Task: estimate the DFT-r2SCAN result for tetragonal CoCu3Ni4 (P4/mmm, no. 123).
Answer: lattice constant a 2.487 Å, lattice constant c 14.05 Å, density 9.257 g/cm³ and mean distance to the nearest neighbour 2.470 Å

Task: estimate the DFT-r2SCAN result for rhombohedral NaCu3S2 (R-3m, no. 166).
Answer: lattice constant a 3.890 Å, lattice constant c 22.41 Å, density 4.712 g/cm³ and mean distance to the nearest neighbour 2.441 Å

Q: What does DFT-r2SCAN give for MnP-type vanadium monosulfide (-0.8% uniaxial deformation along [100])?
A: The lattice constant a is 5.801 Å, the lattice constant b is 3.220 Å, the lattice constant c is 5.780 Å, the density is 5.106 g/cm³, the mean distance to the nearest neighbour is 2.319 Å and the shortest distance from V to its first shell of neighbours is 2.319 Å.
Experimentally, VS (Pnma) has a = 5.854, b = 3.31, c = 5.825 Å (diffraction, on the paper's own axes). Experimentally, unstrained VS (phase not stated) has a density of 4.89 g/cm³.

Q: What does DFT-r2SCAN give for rhombohedral AgInSeTe (R3m, no. 160) (biaxial ε_∥ = -2.4%, (0001) plane)?
A: The lattice constant a is 4.375 Å, the lattice constant c is 22.12 Å, the density is 5.830 g/cm³, the mean distance to the nearest neighbour is 2.697 Å, the shortest distance from Te to its first shell of neighbours is 2.684 Å and the longest distance from Te to its first shell of neighbours is 2.728 Å.